Simulation summary

crystal	symmetry	case	theory	remark	atomic volume [A^3/atom]	observed
Hf₃Mn₅Zn₂	Amm2	-	PET-OMat-S (machine-learned potential)	-	15	-
Zr₄NbC₅	I4/m	-	PBEsol	-	12	-
Ir3Al	I4/mcm	at 15 GPa	LAK	-	14	-
Na4CuP2	R-3m	-	PBEsol	-	24	-
TiWNiAl₅	P2	uniaxial strain ε = +1.5% along [010]	BEEF-vdW	-	15	-
BiSbTe₂Se₂	Cm	-	PBEsol	doubtful: the cell's symmetry or starting geometry may have kept it from a lower structure	32	-
vanadium monoxide	I4̄m2	-	PBEsol	-	11	VO (Fm-3m): volume 8.57 Å³/atom (diffraction)
CsTlMg₂Sb₂	P3̄m1	-	PBEsol	-	33	-
Ti₂TaMoSe₈	Cm	-	r2SCAN+rVV10	-	22	-
Sc₄In₂BN₇	I4mm	-	PBEsol	-	11	-
C₈H₆N₂O₂S₄	P1̄	P = 6 GPa	HSE06+D3	-	10	C8H6N2O2S4 (P-1) at ambient pressure: volume 12.81 Å³/atom (298 K, diffraction)
V₅W₃Pd₄	I4mm	67% unlike-species pairs, I4mm ordering	PBEsol	-	14	-
Ti₃NiTe₆	R3̄	-	LDA	-	23	-
YHf₄Co₅	P4/mmm	-	PBEsol	-	16	-
In₂Al₄P₃Sb₃	P3m1	-	PBEsol	-	26	-
BaNi₄O₈	R3̄m	-	r2SCAN	-	14	-